Simulation summary

According to LDA, a (110)-oriented surface of Heusler SnCo$_2$Ti (8.5 Å film) (remark: doubtful) has a work function Φ of 4.54 eV.
At the LDA level, ordered In$_{0.25}$Ga$_{0.25}$Al$_{0.5}$Sb$_{0.5}$As$_{0.5}$ (Pm, #6) shows a longitudinal sound velocity v$_l$ (polycrystalline) of 4.584 km/s, a polycrystalline transverse sound velocity of 2.577 km/s and a θ$_D$ from the mean sound velocity of 286.6 K.
At the PBE+D3(BJ) level, Hf2SSe3 (P-3m1) shows an effective mass of electrons of 0.39 m₀.
According to LDA, MoW$_2$S$_4$Se$_2$ (Cm, #8) (remark: doubtful) has an effective mass of electrons of 0.60 m₀.
According to PBEsol, MnHf$_5$As$_4$ (C2/m, #12) has a magnetization M of 0.14 μB per atom.
At the HSE06 level, the (11-20) surface of CuPt-ordered GaAlAs2 (R3m) (10.1 Å film) shows a computed energy band gap of 1.36 eV.
At the PBE level, CdZnMgO$_3$ (Cm, #8) shows an average distance d$_{avg}$ from Zn to the 4 nearest atoms of 2.018 Å and an average distance d$_{avg}$ from Cd to the 4 nearest atoms of 2.220 Å.
At the PBEsol+SOC level, alpha-zirconium shows an electronic density of states near the Fermi level (within about 0.2 eV) of 1.008 states/eV per atom and a mean Fermi velocity ⟨v$_F$⟩ of 3.363 10⁵ m/s.
According to PBEsol, a (010)-oriented surface of NiPdCoFe$_3$ (Amm2, #38) (3.6 Å film) has a specific surface energy of 2.45 J m-2.
At the PBEsol level, a neutral Cl vacancy (VCl) in Cu$_3$TeS$_3$Cl (R3m, #160) (32-atom cell, from the pure elements) shows a ΔE$_f$ of 2.21 eV.
According to WC, AlGe$_{10}$Si (P1, #1) (close pair) (remark: doubtful: it includes the strain energy of another functional's geometry) has a pair binding energy (negative = bound) of 0.516 eV.
According to PBE, a neutral Ga vacancy in Be4ReGa (F-43m) (24-atom cell, from the pure elements) (remark: doubtful: it includes the strain energy of another functional's geometry) has a ΔE$_f$ of 1.67 eV.
According to PBE, ordered Sn$_{0.25}$Ge$_{0.5}$Si$_{0.25}$O$_2$ (Pm, #6) (remark: doubtful: the cell and its end members may not have kept one structure) has a mixing enthalpy with respect to P2/m Ge$_3$SiO$_8$ and P2/m Sn$_3$SiO$_8$ of 28.02 meV/atom.
According to r2SCAN, a Cd-on-Al substitution (CdAl) (site 3 of 4) in Al$_5$W$_3$ (Pmmm, #47) (5% Cd) has a lattice parameter along the a axis of 3.546 Å, a cell length b of 4.196 Å, a unit-cell parameter c of 8.194 Å, a mean distance between the dopant and its 12 nearest neighbours of 2.848 Å and a ΔV/V (per-atom volumes) of 1.412 %.
At the PBE level, Sc substituting for Al in BAlP2 (P3m1) (1 in 9) shows a substitutional energy of 0.20 eV.
According to PBEsol, a neutral Cu vacancy in CuAl7 (Pmmm) (32-atom cell) has an average outward displacement of the defect's nearest neighbors of -0.009 Å and a maximum host-atom displacement of 0.033 Å.
According to PBE+D3(BJ), a (100)-oriented surface of rubidium germanium trichloride (P2$_1$/m, #11) (16.4 Å film) has a valence band maximum below the vacuum level of 5.68 eV.
According to PBE, AlGaInBSb$_4$ (Cm, #8) has an electronic density of states near the Fermi level (within about 0.2 eV) of 0.087 states/eV per atom.
At the PBE0@PBE level, a sheet of CdSbSe3 (C2/m) (2 layers) (remark: doubtful: the cells may differ in a second way, such as a distortion that only some of them made, so their differences needn't come from the stated change) shows a computed direct gap E$_g$,dir of 1.507 eV.
According to LDA, NbTaO$_5$ (C2/m, #12) has an average volume per atom of 13.5 Å3/atom.
At the PBE level, ordered Ge$_{0.5}$Si$_{2.5}$N$_4$ (Pm, #6) shows a hole eff. mass (directional harmonic avg.) of 1.111 m₀.
At the PBEsol level, ordered Mg$_{0.5}$Zn$_{0.5}$Se (R3m, #160) shows an average volume per atom of 24.2 Å3/atom.
According to LDA, a (11$\bar{2}$0)-oriented surface of ordered Ga$_{0.5}$Al$_{0.5}$As$_{0.5}$Sb$_{0.5}$ (R3m, #160) (6.3 Å film) has a CBM depth below vacuum of 5.00 eV.
At the r2SCAN level, a (11$\bar{2}$0)-oriented surface of HfSiC$_2$ (R3m, #160) (9.9 Å film) shows a CBM depth below vacuum of 2.80 eV.
At the rev-vdW-DF2 level, a (110)-oriented surface of Al$_2$NiMn (P4/mmm, #123) (3.9 Å film) shows an electronic density of states near the Fermi level (within about 0.2 eV) of 0.674 states/eV per atom, an electron spin polarization in an energy window around E$_F$ of 21.77 % and a largest local magnetic moment (spin contribution) of 2.271 μ_B.
At the r2SCAN level, Si substituting for Ge (site 1 of 2) in Ge (P43212) (1 in 24) shows a computed largest gap near E$_F$ of 0.633 eV and a computed HOMO-LUMO energy gap ΔE$_{HL}$ of 0.633 eV.
At the LDA level, Nb substituting for Zr in HfZrN (Pmn21) (1 in 8) shows an electronic density of states near the Fermi level (within about 0.4 eV) of 0.474 states/eV per atom.
At the r2SCAN level, a Bi-on-Se substitution (BiSe) (site 4 of 6) in ordered Cd$_{0.6}$Hg$_{0.2}$Zn$_{0.2}$Se (P1, #1) (1 in 20) (remark: doubtful) shows a total spin magnetic moment of the cell of 0.333 μ_B and a largest local magnetic moment (spin contribution) of 0.051 μ_B.
According to r2SCAN, a (001)-oriented surface of stishovite (silicon(IV) oxide) (P4$_2$/mnm, #136) (8.1 Å film) has a CBM depth below vacuum of 3.72 eV. Experiment gives SiO2 (amorphous) an electron affinity of 0.9 eV (300 K, approximate).
At the r2SCAN level, a (100)-oriented surface of Al$_3$GaSc$_2$N$_6$ (C2/m, #12) (13.6 Å film) shows a valence band maximum below the vacuum level of 3.87 eV.
According to PBE, a (10$\bar{1}$1)-oriented surface of rhombohedral elemental bismuth (14.8 Å film) has a computed energy band gap of 0.00 eV. Experiment gives bulk Bi (R-3m) a smallest direct gap of 0.01 eV (0 K, L-point gap of a semimetal, indirect band overlap).
At the HSE06@PBE level, an ultrathin sheet of ordered GeS$_{0.5}$Se$_{0.5}$ (P2$_1$/m, #11) (1 layer) shows a computed energy band gap of 1.83 eV. As measured, bulk GeS0.5Se0.5 (alloy, Pnma) has a band gap of 1.28 eV (optical absorption).